{"formula": "monoclinic In₃Al₂AsP₄", "sg": "Cm", "xc": "GFN1-xTB (tight binding)", "mean atomic volume [Å^3/atom]": 24.0}
{"formula": "tetragonal K₂PdBr₄ (dipotassium tetrabromopalladate)", "sg": "P4/mmm", "xc": "PBEsol", "mean atomic volume [Å^3/atom]": 33.1, "experimental value": "volume 33.79 Å³/atom (diffraction)"}
{"formula": "monoclinic BiSbAs₂O₈", "sg": "Pm", "xc": "r²SCAN+D4", "mean atomic volume [Å^3/atom]": 14.6}
{"formula": "tetragonal BaSrHf₂O₆", "sg": "I4̄2m", "xc": "BLYP", "mean atomic volume [Å^3/atom]": 14.9}
{"formula": "AlCl3", "sg": "C2/m", "xc": "vdW-DF-cx", "mean atomic volume [Å^3/atom]": 22.4, "experimental value": "volume 22.09 Å³/atom (diffraction)"}
{"formula": "tetragonal SnPb₃O₄", "sg": "I4mm", "xc": "rev-vdW-DF2", "mean atomic volume [Å^3/atom]": 19.8}
{"formula": "rhombohedral MgPbSSe", "sg": "R3m", "xc": "PBE", "mean atomic volume [Å^3/atom]": 23.8}
{"formula": "La3Sn7", "sg": "Cmmm", "xc": "LDA", "mean atomic volume [Å^3/atom]": 26.7, "experimental value": "volume 28.15 Å³/atom (293 K, diffraction)"}